Q: What does r2SCAN+rVV10 give for Cs₂Cr₃P₃ (cesium chromium phosphide) (Amm2)?
A: The energy of formation is -0.49 eV/atom.

Task: estimate the r2SCAN+rVV10 result for AgIn₃As₂Te₂ (Pmc2₁).
Answer: energy of formation -0.32 eV/atom

Measurements on Li3BN2 (P42/mnm) find a formation enthalpy of -0.9233 eV/atom (high-temperature oxide melt drop solution calorimetry).
Task: estimate the HSE result for alpha-Li₃BN₂.
Answer: energy of formation -0.86 eV/atom

Q: What does r²SCAN give for Ce₂Co₅P₃ (cerium cobalt phosphide) (P4̄m2)?
A: The energy of formation is -0.84 eV/atom.

Task: estimate the r²SCAN result for Y3Cu2Al7 (R-3m).
Answer: energy of formation -0.54 eV/atom

Task: estimate the r²SCAN result for BaLuFe₃O₇ (barium lutetium iron oxide) (P312).
Answer: energy of formation -2.41 eV/atom

Task: estimate the r²SCAN result for HfNb2C3 (P-3m1).
Answer: energy of formation -0.80 eV/atom

Q: What does r²SCAN give for BaAuSn₃ intermetallic (I4mm)?
A: The energy of formation is -0.56 eV/atom.

Q: What does r²SCAN give for NaZn2InS4 (P-3m1)?
A: The energy of formation is -1.02 eV/atom.

Q: What does r²SCAN give for ScV₂B₄ (scandium vanadium boride) (Immm)?
A: The energy of formation is -0.82 eV/atom.

Task: estimate the GGA-PBE result for LiTa₂B₆ (lithium tantalum boride) (P6/mmm).
Answer: energy of formation -0.61 eV/atom

Task: estimate the r²SCAN result for Fe₇Be₂ intermetallic (R3̄).
Answer: energy of formation 0.01 eV/atom

Task: estimate the r2SCAN+rVV10 result for (NH₄)₂(Br₂)Br₂ (Cmce).
Answer: energy of formation -0.50 eV/atom

Task: estimate the r²SCAN result for Nb₄C₂N (P2/c).
Answer: energy of formation -0.82 eV/atom

Q: What does r2SCAN+D3 give for MgZn(OH)₄ (Pm)?
A: The energy of formation is -1.56 eV/atom.

Task: estimate the GGA-PBE result for Ba₂Er₂Se₃S₂ (Cmc2₁).
Answer: energy of formation -1.99 eV/atom

Task: estimate the r2SCAN+U result for MgCoFe4O8 (C2/m).
Answer: energy of formation -1.85 eV/atom

Q: What does r²SCAN give for TlInS₂-III?
A: The energy of formation is -0.70 eV/atom.

In the lab, MoBr3 (phase not stated) shows a formation enthalpy of -283.7 kJ/mol (298.15 K, equilibrium measurements).
Task: estimate the r2SCAN+rVV10 result for MoBr₃ (molybdenum bromide) (Pmmn).
Answer: energy of formation -0.74 eV/atom

Q: What does r2SCAN+rVV10 give for AgPtBr5 (P-1)?
A: The energy of formation is -0.37 eV/atom.

In the lab, AlBr3 (P21/c) shows a formation enthalpy of -527.2 kJ/mol, or -1.366 eV/atom (monoclinic, 298 K).
Task: estimate the r²SCAN result for AlBr₃ (aluminum bromide) (P2₁/c).
Answer: energy of formation -1.25 eV/atom

Q: What does r2SCAN+rVV10 give for Na₂CuBe₃P₃ (sodium copper beryllium phosphide) (Imm2)?
A: The energy of formation is -0.41 eV/atom.

Q: What does r²SCAN give for Ca₂Mn₃O₈ (calcium manganese oxide) (C2/m)?
A: The energy of formation is -2.52 eV/atom.

Task: estimate the r²SCAN result for La₂NiFeO₆ (lanthanum nickel iron oxide) (P2₁/c).
Answer: energy of formation -2.63 eV/atom